compound  symmetry  system  expt.  theory  remark  result
anhydrite (calcium sulfate)  -  uniaxially strained by -0.8% along [100]  -  DFT-PBEsol  doubtful  hole mass (harmonic mean over directions) 3.414 m_e
TiCoSi  #189  -  -  DFT (LDA)  -  density of states within about 0.2 eV of the Fermi level 0.722 states/eV per atom
ZrTiO4 (zirconium titanate)  #12  -  ZrTiO4 (alloy, Pbcn): highest zone-centre phonon = 799 cm⁻¹ (Raman spectroscopy)  rigid-ion Morse (force field)  without LO-TO splitting  highest zone-center phonon frequency 987 cm-1
YSc2InN4  #119  -  -  PET-OMAD-S (machine-learned potential)  -  volume 12.3 Å³/atom
Rb6CoGe2O8  #2  -  -  DFT-r2SCAN  -  largest spin moment on one atom 2.620 μB
Co2GeSi  #123  fixed Ru2GeSi cell  -  PET-OMat-S (machine-learned potential)  without LO-TO splitting  highest zone-center phonon frequency 265 cm-1
Ca2FeMoBi4  P-4m2  at 3 GPa  -  DFT-PBE  -  net magnetic moment 0.32 μB/atom
rock-salt CaS  Fm-3m  at 1.5 GPa  CaS (NaCl structure, Fm-3m) at ambient pressure: smallest direct gap = 5.34 eV (2 K, at X)  DFT-r2SCAN  -  calculated smallest direct gap 3.598 eV